Simulation summary

AuPdIn8 (No. 21) / DFT (PBE) (remark: doubtful: the k-mesh, or the interpolation on it, may be too coarse) / density of states within about 0.2 eV of the Fermi energy 0.455 states/eV per atom
BaSrNb2O6 (No. 123) / DFT (PBEsol) / DOS(E_F) 0.247 states/eV per atom
CaH2 (No. 136), 16 GPa / PBE+D3(BJ) / atomic volume 11.0 Å³ per atom; vs observed: CaH2 (Pnma) at ambient pressure: volume 11.98 Å³/atom (diffraction)
WMoB4 (No. 164) / DFT (PBEsol) / a-axis lattice constant 3.002 angstrom / unit cell dimension c 27.84 angstrom / density 9.878 g cm⁻³ / mean nearest-neighbor separation 1.932 angstrom / distance from boron to the closest atom in its first coordination shell 1.733 angstrom / distance from B to its farthest first-shell neighbor 1.851 angstrom
AgTaO3 (Cmcm) / MACE-MPA-0 (machine-learned potential) (remark: doubtful: it relaxed to a cell whose proportions differ from the given one's by over 8%) / atomic volume 18.4 Å³ per atom; vs observed: AgTaO3 (R3c): volume 12.10 Å³/atom (diffraction)
PtPdSi2 (Pmn21) / DFT (PBE) / density of states within about 0.2 eV of the Fermi energy 0.254 states/eV per atom
BN (No. 194) / DFT-LDA / calculated electronic band gap 3.37 eV; vs observed: band gap 6.4 eV (hexagonal, approximate)
Pt5RuGe2Si (Pm), -2% biaxial strain in the (100) plane / DFT (PBEsol) / density of states within about 0.2 eV of the Fermi energy 0.570 states/eV per atom
HgCd3S2Se2 (No. 156), +1% isotropic strain within the (0001) plane / SevenNet-l3i5+D3(BJ) (machine-learned potential) (remark: without LO-TO splitting) / highest phonon wavenumber at q = 0 (without LO–TO splitting) 271 cm⁻¹
NbW (Pm-3m) / PBE+SOC / density of states within about 0.2 eV of the Fermi energy 0.591 states/eV per atom / Fermi velocity averaged over the Fermi surface 7.823 10⁵ m/s
ZrI4 (No. 13), 6 GPa / DFT-LDA / atomic volume 31.0 Å³ per atom
alpha-MoSi2 / CHGNet 0.3.0 (machine-learned potential) / atomic volume 13.6 Å³ per atom; vs observed: volume 13.42 Å³/atom (diffraction)
HgTlTe (No. 62) / rev-vdW-DF2 (remark: doubtful: it includes the strain energy of another functional's geometry) / formation energy per atom -0.12 eV/atom
HgI (Fm-3m) / DFT-LDA (remark: doubtful: it includes the strain energy of another functional's geometry) / formation energy per atom -0.32 eV/atom; vs observed: HgI (I4/mmm): formation enthalpy -0.3144 eV/atom (298 K)
Ba2Co3AgO6 (Fmmm) / r2SCAN meta-GGA / maximum local spin moment 2.490 μ_B
InTiCN (No. 160) / DFT (PBE) / atomic volume 11.7 Å³ per atom